Computed values

optPBE-vdW gives Y2Fe3Al (R-3m) a volume of 16.8 Å^3/atom. DFT (PBEsol) predicts that tetragonal PdAu5 (No. 123) has a volume of 16.6 Å^3/atom. vdW-DF-C09 gives tetragonal ZrBa2GeO6 (No. 123) a volume of 13.4 Å^3/atom. rVV10 predicts that C9H7As3 (P-1) has a volume of 13.6 Å^3/atom. DFT-LDA predicts that Ta2CrRu (Fm-3m) has a volume of 14.5 Å^3/atom. hybrid DFT (HSE06) gives orthorhombic BiFe2SbO8 (No. 71) a volume of 11.5 Å^3/atom. DFT-LDA gives cubic IrFeTaTi (No. 216) a volume of 14.2 Å^3/atom. hybrid DFT (HSE06) predicts that cubic Pb6SiS8 (No. 216) has a volume of 34.7 Å^3/atom. hybrid DFT (HSE06) gives tetragonal AlV2 (No. 139) a volume of 13.9 Å^3/atom. DFT-LDA predicts that tetragonal PtWHf2 (No. 123) has a volume of 17.3 Å^3/atom. DFT (r2SCAN) predicts that rhombohedral Ti3HfC3Si (No. 160) ([0001] axis strained uniaxially by +1%) has a volume of 12.4 Å^3/atom. hybrid DFT (HSE06) gives orthorhombic InPd4Ni (No. 65) (under 1.5 GPa pressure) a volume of 15.1 Å^3/atom. DFT (r2SCAN) gives rhombohedral Ni5Fe3 (No. 166) (-0.8% biaxial strain parallel to (0001)) a volume of 10.9 Å^3/atom. DFT (r2SCAN) predicts that tetragonal CuPTe3 (No. 136) (-2.25% biaxial strain parallel to (001)) has a volume of 27.2 Å^3/atom. DFT (r2SCAN) predicts that monoclinic BiCo2AsS2 (No. 4) has a volume of 16.1 Å^3/atom. HSE06+D3 gives orthorhombic C14H8N2Se3 (No. 29) (under 4 GPa pressure) a volume of 10.3 Å^3/atom. Experimentally, C14H8N2Se3 (Pca21) at ambient pressure has a volume of 12.67 Å³/atom (296 K, diffraction). DFT (r2SCAN) gives tetragonal Ni2PdRhGe2 (No. 99) ([100] axis strained uniaxially by +0.75%) a volume of 13.2 Å^3/atom. PET-OMat-S (machine-learned potential) gives cubic perovskite FeBaO3 a volume of 13.1 Å^3/atom. When FeBaO3 (R3m) is measured, the volume is 13.08 Å³/atom (293 K, diffraction). DFT (r2SCAN) gives triclinic Sn4SiCGe4 (No. 1) (under 3 GPa pressure) a volume of 23.0 Å^3/atom. DFT (r2SCAN) gives monoclinic AlB3NP3 (No. 6) a volume of 11.9 Å^3/atom. DFT (r2SCAN) gives rhombohedral ordered LiLuPdSi0.5Ge0.5 (No. 160) a volume of 16.1 Å^3/atom. DFT (r2SCAN) gives rhombohedral Ir3Ce (No. 166) ([11-20] axis strained uniaxially by -0.8%) a volume of 17.8 Å^3/atom. As measured, unstrained Ir3Ce (R-3m) has a volume of 17.65 Å³/atom (diffraction). HSE06+D3 gives WMo3Se8 (P-6m2) (-3% biaxial strain in the (0001) plane) a volume of 19.2 Å^3/atom. DFT (r2SCAN) gives orthorhombic RuLaSi2 (No. 63) a volume of 19.2 Å^3/atom. DFT (r2SCAN) gives trigonal Zn2MgO3 (No. 156) a volume of 11.8 Å^3/atom. DFT (PBEsol) gives monoclinic In6Au2Pd (No. 12) (Immm-ordered) a volume of 22.4 Å^3/atom. DFT (PBEsol) predicts that tetragonal MnLa2BaS5 (No. 140) (AFM stacking of FM (101) layers) has a volume of 23.2 Å^3/atom. In experiments on MnLa2BaS5 (I4/mcm), the volume is 24.61 Å³/atom (diffraction). r2SCAN+rVV10 predicts that HfZrCu2Ga2 (P-6m2) (P-6m2 order with 75% unlike pairs) has a volume of 16.1 Å^3/atom. DFT (r2SCAN) gives HfZrIr2Co2In2 (P-4m2) (-1.6% biaxial strain in the (001) plane) a volume of 16.2 Å^3/atom. r2SCAN+rVV10 predicts that monoclinic Pt3WS8 (No. 12) has a volume of 18.9 Å^3/atom. DFT (r2SCAN) predicts that trigonal Zn3Pb3S4Te2 (No. 156) has a volume of 28.8 Å^3/atom. r2SCAN+D3(BJ) predicts that trigonal ZrTeSe (No. 164) has a volume of 28.1 Å^3/atom.